Computed values

| crystal | space group | case | functional | remark | result | experiment |
|---|---|---|---|---|---|---|
| β-mercury(II) sulfide | #216 | - | PBEsol | - | direction-averaged lattice contribution to the thermal conductivity at 300 K 1.664 W/m·K; average κL at 300 K (isotopically pure) 1.669 W/m·K | - |
| Cd2Zn3Se4Te | Imm2 | - | r2SCAN | - | volume 26.2 Å^3/atom | - |
| SrTa2S6 | P-31m | - | optB86b-vdW | - | volume 24.4 Å^3/atom | - |
| FeAlGa | Fdd2 | - | SevenNet-0 (machine-learned potential) | - | shear sound speed (polycrystalline) 2.285 km/s; elastic Debye temperature θD 326.4 K | - |
| CoMnO3 | R3 | - | SOGGA | - | largest single-site spin moment (m_max) 2.199 μB | - |
| AgGa₃As₂S₂ | #115 | at the lattice parameters of AgGa₃As₂Se₂ | PBEsol | - | lowest optical phonon frequency at Γ (imaginary shown as negative) 43.74 cm⁻¹ | - |
| Tl₂TeSeO₆F₂ | #6 | - | PBEsol | - | enthalpy of formation -1.06 eV/atom | - |
| Ta₂WGe₆ | #21 | - | HSE06 | - | density of states within about 0.2 eV of the Fermi energy 0.195 states/eV per atom | - |
| SnGeC | F222 | - | HSE06 | doubtful: the cell and its end members may not have kept one structure | enthalpy of mixing ΔH_mix from the I4̄m2 end members Ge₂C and Sn₂C 108.8 meV atom⁻¹ | - |
| ZnPb₂Sn₂Te₅ | #44 | - | r2SCAN | - | density 7.030 g/cm3; mean nearest-neighbour distance 3.020 Å; a 4.415 Å; b 6.383 Å; lattice parameter c 22.72 Å; average distance from the Zn site to its 6 nearest neighbors 3.056 Å | - |
| RuCu₈ | #139 | at the lattice parameters of RuNi₈ | r2SCAN | - | lowest optical phonon frequency at Γ (imaginary shown as negative) 158.5 cm⁻¹ | - |
| SrAu₂CuGe | #44 | - | r2SCAN | - | enthalpy of formation -0.43 eV/atom | - |
| In₄GeS₃ | #139 | - | PBEsol | - | volume 21.6 Å^3/atom | - |
| SrMgOTe | #186 | - | HSE06 | - | volume 24.7 Å^3/atom | - |
| AgIn₂PSe₂ | #119 | (001) in-plane biaxial strain of -0.5% | optPBE-vdW | - | lowest optical phonon frequency at Γ (imaginary shown as negative) 25.63 cm⁻¹ | - |
| Mg4ZnO5 | I4/m | - | rSCAN | doubtful: it includes the strain energy of another functional's geometry | enthalpy of formation -2.77 eV/atom | - |
| MoPAs | #36 | (001) in-plane biaxial strain of -1.5% | PBEsol | - | volume 15.2 Å^3/atom | - |
| SrGa2Bi | P4/mmm | - | HSE06 | - | bulk elastic modulus 36 GPa | - |
| calcium magnesium silicide | #186 | - | PET-OMAD-S (machine-learned potential) | - | enthalpy of formation -0.40 eV/atom | - |
| KAg3Se2 | P-3m1 | - | HSE06 | - | computed min. direct gap 2.798 eV | - |
| Zn3Ga3Sb2AsS3 | Cm | - | r2SCAN | - | enthalpy of formation -0.55 eV/atom | - |
| Ta₂AlC MAX phase | - | - | PBEsol | - | ρ(300 K) 13.3 micro-ohm cm | resistivity 25.6 μΩ cm (ceramic) |
| HgGaAlS3Se | P1 | - | LDA | - | computed min. direct gap 1.548 eV | - |
| AuPd2In | P4/mmm | - | PBEsol | - | bulk elastic modulus 168 GPa | - |
| SnSi₂Ge₃ | #8 | - | PBEsol | - | elastic Debye temperature θD 365.8 K | - |
| KTlH₂I₄ | #97 | - | HSE06 | doubtful | CBM effective mass 0.38 m_e | - |
| zirconium monogermanide | #63 | - | PBEsol | doubtful | Fermi velocity averaged over the Fermi surface 4.293 10⁵ m/s | - |
| ZnCu₂SiS₄ | #31 | - | SevenNet-l3i5 (machine-learned potential) | - | enthalpy of formation -0.56 eV/atom | - |
| InGa₃N₄ | #215 | +2% axial strain along [110] at fixed cross-section | HSE06 | - | computed E_gap 1.98 eV | In0.25Ga0.75N (alloy, wurtzite, P63mc): band gap 2.71 eV (film, spectroscopic ellipsometry) |
| Si5C | Imm2 | at 4.5 GPa | PBEsol | doubtful | ρ(300 K) 57.4 micro-ohm cm | - |
| SbAlF₆ | #148 | - | HISS | - | computed E_gap 6.60 eV | - |
| HfRuTiSi2 | I-4m2 | on the lattice of HfRuNiSi2 | HISS | without LO-TO splitting | highest-frequency Γ mode without LO–TO splitting 680 cm⁻¹ | - |